Calculated properties

We ran PBE+D3(BJ) on AuO2V in R-3m ((0001)-layered antiferromagnetic order) and found that its near-Fermi-level density of states (DOS, window half-width ≈ 0.4 eV) is 0.489 states/eV per atom, its highest spin moment of any atom is 0.770 μ_B and its energy relative to the ferromagnetically initialized configuration is 0.97 meV per V atom. When Co3Ni3TiW in Pmm2 is calculated with LDA, the magnetic moment per atom is 0.0 μB per atom. When C2GeTi3 MAX phase is calculated with PBEsol, the a-axis lattice constant is 3.063 Å, the c-axis lattice parameter is 17.72 Å, the density is 5.540 g/cm³, the mean nearest-neighbour (NN) spacing is 2.200 Å, the smallest first-neighbour distance of carbon is 2.073 Å and the distance from C to its farthest first-shell neighbor is 2.176 Å. When it is measured, a = 3.07, c = 17.76 Å and the density is 5.55 g/cm³ (theoretical density from lattice parameters). We ran PET-OMat-S (machine-learned potential) on AsB3NSb in P3m1 (remark: without LO-TO splitting) and found that its highest-frequency Γ mode without LO–TO splitting is 943 1/cm. We ran optB88-vdW on ZnB4Sn in Pmmm and found that its formation energy from the elements is 0.5 eV/atom. When MoB in I41/amd is calculated with LDA, the a-axis lattice constant is 3.090 Å, the c-axis lattice parameter is 16.82 Å, the density is 8.830 g/cm³, the mean nearest-neighbour (NN) spacing is 2.073 Å, the smallest first-neighbour distance of boron is 1.850 Å and the distance from B to its farthest first-shell neighbor is 1.850 Å. When it is measured, a = 3.105 Å (MoB type, tetragonal) and the density is 8.77 g/cm³ (tetragonal, X-ray density). When ordered CoAuIn1.5Al1.5 in Pm ((001) plane strained biaxially by +2.4%) is calculated with r2SCAN, the near-Fermi-level density of states (DOS, window half-width ≈ 0.2 eV) is 0.307 states/eV per atom. When ordered Ge0.25Si0.75 in P2/m is calculated with GFN1-xTB (tight binding), the cell volume per atom is 23 Å³/atom. We ran PBEsol on zinc blende Si0.5Ge0.5 and found that its ΔE relative to I-4m2 is -195.0 meV/atom. When HfGeO4 in Cmmm is calculated with SevenNet-0 (machine-learned potential), the wavenumber of the lowest-lying optical phonon at the Brillouin zone centre (negative if imaginary) is 133.3 1/cm. When ordered CdS0.5Te0.5 in P4/mmm is calculated with PET-OMat-S (machine-learned potential), the formation energy from the elements is -0.3 eV/atom. When LuO3Y in R-3c is calculated with MACE-MPA-0 (machine-learned potential) (remark: without LO-TO splitting), the highest-frequency Γ mode without LO–TO splitting is 634 1/cm. When ordered GeS0.5Se0.5 in Pmn2_1 is calculated with rVV10, the a-axis lattice constant is 3.834 Å, the unit-cell edge length b is 11.02 Å, the c-axis lattice parameter is 4.481 Å, the density is 4.495 g/cm³ and the mean nearest-neighbour (NN) spacing is 2.539 Å. We ran MACE-MPA-0 (machine-learned potential) on SrCaTi2O6 in P4mm (+2.4% biaxial strain in the (001) plane) and found that its cell volume per atom is 12 Å³/atom. When GaInO3 in R-3 (at 16 GPa) is calculated with PBEsol, the relative volume change is -7.053 %. We ran rev-vdW-DF2 on B2NP in Pmm2 and found that its density is 2.222 g/cm³, its mean nearest-neighbour (NN) spacing is 1.563 Å, its a-axis lattice constant is 2.831 Å, its unit-cell edge length b is 6.966 Å, its c-axis lattice parameter is 5.048 Å and its average nearest-neighbor distance at the 3-coordinate P site is 1.809 Å. When InGaSe2 in P63mc is calculated with LDA, the G_VRH is 18.39 GPa, the Young's modulus (Voigt–Reuss–Hill average) is 47.43 GPa, the elastic stiffness constant C11 is 81.95 GPa, the elastic stiffness constant C12 is 28.52 GPa and the elastic stiffness constant C13 is 17.85 GPa. When AuBr in P42/ncm (-1.2% biaxial strain in the (001) plane) is calculated with PBE+D3(BJ), the average electron effective mass is 0.65 mₑ. When Mn2MoO7Sn in Cm is calculated with LDA, the calculated energy band gap is 0.3 eV. We ran PBEsol0 on ordered PbS0.5Se0.5 in P-1 (ordered P-1 structure) and found that its calculated energy band gap is 1.1 eV. Measurements on PbS0.5Se0.5 (alloy, Fm-3m) find a band gap of 0.33 eV (300 K). We ran PET-OMat-S (machine-learned potential) on β-O2Pb (ε_[110] = +0.8%, uniaxial) and found that its strain energy is 0.488 meV/atom and its σ_uniaxial (tensile > 0) is 1.326 GPa. We ran HSE06 on ordered WSe1.5Te0.5 in P3m1 and found that its calculated energy band gap is 1.3 eV. We ran revPBE on ScGe2SbS5 in P3m1 and found that its directionally averaged hole effective mass (harmonic mean) is 1.248 mₑ. When Cs4FP in Pmn2_1 ((001) plane strained biaxially by +4.5%) is calculated with optB88-vdW (remark: doubtful: it relaxed to a cell whose proportions differ from the given one's by over 8%), the cell volume per atom is 38 Å³/atom. We ran mBJ on Na4Mg2SeS3 in Fmm2 (+4.5% uniaxial strain along [010]) and found that its calculated energy band gap is 4.5 eV. When C6Ca in Pm-3m is calculated with r2SCAN, the formation energy from the elements is 2.0 eV/atom. We ran optB88-vdW on HfO3Sn in R-3 ((0001) plane strained biaxially by -4.5%) and found that its directionally averaged hole effective mass (harmonic mean) is 0.553 mₑ, its strain energy is 47.97 meV/atom and its ⟨σ∥⟩ (tension positive) is -9.941 GPa. When ordered GaP0.25As0.75 in Amm2 (ε_[100] = +1.2%, uniaxial) is calculated with HSE06@PBE, the calculated minimum direct band gap is 1.100 eV. In experiments on GaP0.25As0.75 (alloy, F-43m), the band gap is 1.72 eV (film, photoluminescence). When Li2ZrWO6 in R3 (-1.5% biaxial strain in the (0001) plane) is calculated with MACE-MPA-0 (machine-learned potential), the strain energy is 3.429 meV/atom and the ⟨σ∥⟩ (tension positive) is -3.288 GPa. We ran HSE06@PBE on ordered Sn0.5Ge0.5Si2N4 in Pm and found that its calculated energy band gap is 4.0 eV. We ran PBE on Fe2MnPt3 in P4/mmm and found that its cell volume per atom is 14 Å³/atom. We ran PBE on AsBiNbTa in Imm2 and found that its near-Fermi-level density of states (DOS, window half-width ≈ 0.2 eV) is 0.296 states/eV per atom and its average vF is 3.771 10⁵ m/s.